| crystal | space group | case | theory | remark | total magnetic moment per atom [Bohr magnetons per atom] | measured |
|---|---|---|---|---|---|---|
| tetragonal CaMnBi₂ | P4/nmm | (100) surface, 9.1 Å film | DFT (PBE) | not the ground state | 0.80 | - |
| CrOBr | - | sheet | revPBE | - | 1.00 | - |
| hexagonal MnSe | P6₃/mmc | - | DFT (PBE) | not the ground state | 2.07 | - |
| alpha-MoCl3 | C2/m | sheet, 2 layers | DFT (PBEsol) | - | 0.25 | - |
| Cu2Sb-type MnAlGe | P4/nmm | (001) surface, 5.8 Å film | DFT (PBEsol) | - | 0.77 | - |
| Ag | - | (0001) film, about 14 Å thick, with Ti for the outermost Ag | WC | - | 0.30 | - |
| triclinic CoRh₃Ag₂Cu₂ | P1 | - | DFT (PBEsol) | - | 0.36 | - |
| rhombohedral LaFeO₃ | R3̄c | - | DFT (PBEsol) | - | 0.61 | LaFeO3 (orthorhombic perovskite, Pnma): saturation moment per atom 0.0088 μB (single crystal, in a saturating field, weak ferromagnetic moment of canted antiferromagnet) |
| trigonal CrPCl | P3m1 | 2D form, 4 layers | DFT-LDA | - | 0.67 | - |
| CoAgCu2 | P3m1 | - | r2SCAN meta-GGA | - | 0.50 | - |
| rhombohedral VMnCrAlO₆ | R3 | - | DFT (PBE) | - | 0.90 | - |
| tetragonal Fe₂CoNi | P4/mmm | - | DFT (PBE) | - | 1.91 | - |
| CoAl2 | P-3m1 | (11-20) surface, 4.1 Å film | DFT (PBEsol) | - | 0.32 | - |
| monoclinic ZrVS₄ | Pc | - | PBEsol+U | - | 0.18 | - |
| PtNi2 | Immm | (100) surface, 6.7 Å film | vdW-DF-C09 | - | 0.61 | - |
| monoclinic MnCo₂ZnF₈ | Pm | - | DFT (PBEsol) | - | 0.92 | - |
| rhombohedral NiFe | R3̄m | - | DFT-LDA | - | 1.52 | Fe0.5Ni0.5 (alloy, Fm-3m): saturation moment per atom 1.69 μB (experimental value quoted from Swartzendruber et al.) |
| monoclinic TiTaO₄ | P2₁/c | - | DFT (PBEsol) | - | 0.15 | - |
| trigonal NiGa₂S₄ | P3̄m1 | - | rev-vdW-DF2 | doubtful: the smearing may have much effect on the result | 0.26 | - |
| Fe | - | (111) film, about 7 Å thick, with Ru for the outermost Fe | r2SCAN meta-GGA | - | 2.44 | - |
| CrBr2 | C2/m | sheet, 2 layers | PBE+D3(BJ) | not the ground state | 1.33 | - |
| wolframite NiWO₄ | - | (001) surface, 5.0 Å film | revPBE | - | 0.33 | - |
| monoclinic TiV₃O₈ | P2/m | - | PW91 | - | 0.25 | - |
| monoclinic HfTiNbVO₈ | Pm | - | r2SCAN meta-GGA | - | 0.17 | - |